Simulation summary

LDA run on HgZn₃SeTe₂S (Pm) finished: volume = 25 Å³ per atom
optB88-vdW run on Ti2Nb2SeS (Imma) finished: volume = 18 Å³ per atom
PBEsol run on Ti3MoGa2 (P4/mmm) finished: volume = 15 Å³ per atom
BEEF-vdW run on Y₂PtAu (Amm2) finished: volume = 24 Å³ per atom
PBEsol+D3 run on Li₂PbSSe₂ (Cmc2₁) finished: volume = 24 Å³ per atom
CHGNet 0.3.0 (machine-learned potential) run on FeAsSiO (P4mm) (remark: not the ground state; doubtful: it relaxed to a cell whose proportions differ from the given one's by over 8%) finished: volume = 19 Å³ per atom
r2SCAN-L run on CuGaI4 (I-4), at 2 GPa finished: volume = 33 Å³ per atom [measured: CuGaI4 (I-4) at ambient pressure: volume 35.91 Å³/atom (diffraction)]
r²SCAN run on In₃Ga₂As₅ (R3m) finished: volume = 26 Å³ per atom
r²SCAN run on V₃Re (Cmmm) finished: volume = 13 Å³ per atom
r²SCAN run on tetragonal Fe2B (I4/mcm), at 8 GPa finished: volume = 9 Å³ per atom [measured: Fe2B (I4/mcm) at ambient pressure: volume 9.24 Å³/atom (diffraction)]
r2SCAN+rVV10 run on SnGeBi₂S₅ (R3m) finished: volume = 25 Å³ per atom
HSE06 run on LuTi2Al3Ga (Fmm2) finished: volume = 18 Å³ per atom